First-principles data

Compound; Symmetry; System; Method; Remark; Result; experiment
Al5P4As; I-4; -; GFN1-xTB (tight binding); -; "elastic constant C44 48.39 GPa; Poisson's ratio (Hill) 0.277; HV (empirical estimate) 5.506 GPa; vL (polycrystal) 6.763 km/s; S-wave velocity of the polycrystalline material 3.755 km/s; Debye temperature from elastic constants 448.3 K"; -
Ag2V3S6Te; P-62m; -; PBEsol+SOC; -; electronic density of states near the Fermi level (within about 0.4 eV) 0.461 states/eV per atom; -
HfSSe; No. 156; (0001) in-plane biaxial strain of -1%; B3PW91; -; calculated band-gap energy 1.62 eV; -
In3P2As; No. 156; (0001) in-plane biaxial strain of -1%; r2SCAN meta-GGA; -; "unit cell dimension a 4.180 Å; length of lattice vector c 10.41 Å; crystal density 5.075 g/cm³; average nearest-neighbor distance 2.563 Å; shortest In–neighbor distance in the first coordination shell 2.553 Å; maximum distance from In to its first-shell neighbors 2.635 Å"; -
Ba2Zr2Ti3O12; No. 148; uniaxial strain ∥ [11-20]: +4.5%; DFT (PBEsol); doubtful; hole conductivity effective mass (directional harmonic mean) 1.922 m_e; -
B2 ruthenium monoaluminide; No. 221; -; DFT (PBEsol); -; volume per atom 13.4 Å3/atom; volume 13.39 Å³/atom (diffraction)
Ga7P4As3; No. 146; (0001) in-plane biaxial strain of -0.5%; DFT (PBEsol); -; calculated band-gap energy 1.24 eV; -
dibismuth tritelluride; -; freestanding sheet; DFT (PBE); -; calculated band-gap energy 0.94 eV; -
PtPdTe2Se2; No. 6; under uniaxial strain of +2.4% in the [010] direction, other dimensions fixed; DFT (PBEsol); -; "electronic density of states near the Fermi level (within about 0.2 eV) 0.410 states/eV per atom; strain energy per atom 5.874 meV atom⁻¹; axial stress under uniaxial loading (tensile positive) 3.605 GPa"; -
Pb2BiTaO6; No. 123; -; DFT (PBE); -; electronic density of states near the Fermi level (within about 0.2 eV) 0.178 states/eV per atom; -
H4MgCdO4; -; freestanding sheet, biaxial in-plane strain ε = +4%; DFT (PBEsol); -; CBM effective mass 0.50 m_e; -
t-zirconium oxide; -; -; DFT (PBE); -; total (electronic + ionic) dielectric constant 92.2; static permittivity 26 (tetragonal, ceramic, 298 K, at 100 kHz)
scandium orthoaluminate; No. 161; -; DFT-LDA; -; volume per atom 9.4 Å3/atom; ScAlO3 (Pnma): volume 9.30 Å³/atom (283 K, diffraction)
BSbO4; No. 82; -; DFT (PBEsol); -; total (electronic + ionic) dielectric constant 6.9; -
HfSTe; -; freestanding sheet, biaxial in-plane strain ε = +1.5%; DFT (PBE); doubtful; ionisation energy 5.53 eV; -
ordered Hf0.5Zr0.5N; No. 123; with the lattice vectors of HfTiN2; revPBE; without LO-TO splitting; highest Γ-point phonon frequency 586 1/cm; -
T2-Mo5B2Si; -; P = 5 GPa; r2SCAN meta-GGA; -; electronic density of states near the Fermi level (within about 0.4 eV) 0.577 states/eV per atom; -
HgCd3S2Se2; No. 156; -; Stillinger-Weber (force field); without LO-TO splitting; highest Γ-point phonon frequency 357 1/cm; -
Na6Sn2S7; No. 15; (100) in-plane biaxial strain of -0.75%; DFT (PBE); -; "strain energy per atom 0.266 meV atom⁻¹; average in-plane normal stress (+ tensile, − compressive) -0.219 GPa"; -
Hf2MoRu3Si3; No. 38; -; PET-OMAD-S (machine-learned potential); -; formation energy from the elements -0.79 eV atom⁻¹; -
V2MnFe; No. 123; -; SevenNet-l3i5 (machine-learned potential); -; incompressibility 246 GPa; -
Pb3Ge8C; No. 6; -; PBE+D3; -; formation energy from the elements 0.36 eV atom⁻¹; -
ordered W0.75Mo0.25C; No. 38; -; RPBE; -; electronic density of states near the Fermi level (within about 0.2 eV) 0.171 states/eV per atom; -
HfTiGe2; P21/m; -; PET-MAD-S 1.6 (machine-learned potential); -; volume per atom 17.2 Å3/atom; -